1. InGaO3 (space group Cm), Hg substituting for In (6-fold site), 1 in 6: GGA-PBEsol lattice constant a 12.44 Å, lattice constant b 3.257 Å, lattice constant c 6.078 Å, mean distance from the doped site to its 6 nearest neighbours 2.271 Å, change in volume per atom 0.865 %
2. ZrAsBr (space group P3m1), sheet, 2 layers: vdW-DF-cx (remark: doubtful) electron affinity 5.12 eV
3. shandite-type Pb2Rh3Se2, Mn on the Pb site (6-fold site), 1/8 substitution: GGA-PBEsol density of states within about 0.4 eV of the Fermi level 0.436 states/eV per atom, spin polarisation near the Fermi level 1.77 %, net spin moment of the cell 5.016 μB, largest spin moment on one atom 4.298 μB
4. indium monosulfide (InS) (space group Pnnm), As on the S site, with 12.5% arsenic: GGA-PBEsol (remark: doubtful: the moment doesn't fit the electron count, so bands are partly filled on this k-mesh) net spin moment of the cell 0.585 μB, largest spin moment on one atom 0.149 μB
5. Sn2GeSiO8 (space group C2/m): r²SCAN lattice constant a 9.055 Å, lattice constant b 6.002 Å, lattice constant c 4.544 Å
6. Co6MoTa (space group P-6m2), neutral missing Co atom (site 2 of 2), supercell of 24 atoms: GGA-PBEsol density of states within about 0.4 eV of the Fermi level 1.001 states/eV per atom
7. ZnBeO2 (11-20) (space group P3m1), 8.9 Å slab: DFT-LDA (remark: doubtful: it includes the strain energy of another functional's geometry) surface energy 0.92 J/m2
8. CdZn2Mg3Te6 (space group Cm): GGA-PBEsol mean electron effective mass 0.11 m_e
9. rutile-type silica (110), 5.9 Å slab: GGA-PBEsol calculated band gap 4.08 eV; vs expt.: bulk SiO2 (P42/mnm): optical gap 8.75 eV (single crystal, 290 K, optical absorption threshold)
10. CoTh2N3 (100) (space group Immm), 7.0 Å slab: r²SCAN (remark: doubtful) largest spin moment on one atom 1.518 μB
11. yttrium nickel borocarbide (YNi2B2C) (space group I4/mmm), (100)-oriented surface, 7.0 Å slab: GGA-PBEsol surface energy 2.46 J/m2
12. Cu3InO2 (space group R-3m): PBE+U density of states within about 0.2 eV of the Fermi level 0.070 states/eV per atom
13. In2GaAs3 (space group Cm), neutral As vacancy (next to 1 Ga and 3 In), 30-atom cell: r²SCAN calculated widest gap near the Fermi level 0.581 eV, calculated gap between filled and empty levels 0.000 eV
14. MgZnO2 (space group P3m1), (11-20) surface, 9.9 Å film: PBE0@PBE electron affinity 3.15 eV
15. WNbO4 (100) (space group Cmmm), 10.6 Å slab: PET-OMAD-S (machine-learned potential) surface energy 1.69 J/m2
16. ZnSrNF (100) (space group P4/nmm), 5.5 Å slab: GGA-PBE (remark: doubtful: it includes the strain energy of another functional's geometry) surface energy 0.65 J/m2
17. β-InSe (space group P63/mmc): PET-OMat-S+D3(BJ) (machine-learned potential) volume 29.5 Å³/atom
18. L12 Ir3Zr (111) (space group Pm-3m), 11.5 Å slab: BLYP (remark: doubtful: it includes the strain energy of another functional's geometry) surface energy 1.97 J/m2
19. titanium dioxide (TiO2) (space group P3_121), (10-11)-oriented surface, 7.8 Å slab: GGA-PBEsol mean distance to the nearest neighbour 1.806 Å, distance between the film's outermost nuclei 5.204 Å, shortest distance between two atoms 1.793 Å
20. A15 IrNb3, neutral missing Ir atom, 32-atom simulation cell, Ir-rich chemical potentials: GGA-PBE (remark: doubtful: it includes the strain energy of another functional's geometry) formation energy 4.96 eV
21. Ga2Al3P2As3 (space group Imm2): GGA-PBE lattice constant a 3.993 Å, lattice constant b 19.95 Å, lattice constant c 5.644 Å, density 3.745 g/cm³, mean distance to the nearest neighbour 2.420 Å, shortest distance between two atoms 2.395 Å
22. YAlN2 (space group R-3m), (11-20) surface, 6.4 Å film: HSE calculated smallest direct gap 2.279 eV
23. Sn2Zr (space group Fddd): DFT-LDA density of states within about 0.2 eV of the Fermi level 0.380 states/eV per atom
24. TaBaS3 (10-10) (space group P6_3/mmc), 17.7 Å slab: GGA-PBEsol mean distance to the nearest neighbour 2.630 Å, distance between the film's outermost nuclei 15.90 Å, shortest distance between two atoms 2.452 Å